DFT results

Be12SiB6 (space group Cm) was studied in GGA-PBEsol, where its volume per atom equals 7.8 Å^3/atom. NaCu3O2 (space group Ibam) was studied in r²SCAN, where its volume per atom equals 12.7 Å^3/atom. Si2Te3 (space group P-3) was studied in HSE, where its volume per atom equals 41.0 Å^3/atom. Within r2SCAN+U, CuRhO2 (space group R-3m) is found to have a volume per atom of 10.3 Å^3/atom. When it is measured, the volume is 11.71 Å³/atom (diffraction). CuGeSiAs3 (space group Cc) was studied in HSE, where its volume per atom equals 21.3 Å^3/atom. Within HSE, Cu2CdSiTeSe3 (space group Cm) is found to have a volume per atom of 24.1 Å^3/atom. Rb2Si4O9 (space group P-1) was studied in r²SCAN, where its volume per atom equals 16.8 Å^3/atom. Within r2SCAN0, BaSiO3 (space group P212121) is found to have a volume per atom of 15.9 Å^3/atom. KNdTi2O6 (space group Fm-3m) was studied in r2SCAN+rVV10, where its volume per atom equals 11.6 Å^3/atom. Y3S4 (space group I-43d) was studied in r2SCAN+rVV10, where its volume per atom equals 20.4 Å^3/atom. Ca3AlGeTe2 (space group R3m) was studied in r2SCAN+rVV10, where its volume per atom equals 28.0 Å^3/atom. RuVO4 (space group P2_1/c) was studied in r²SCAN, where its volume per atom equals 10.1 Å^3/atom.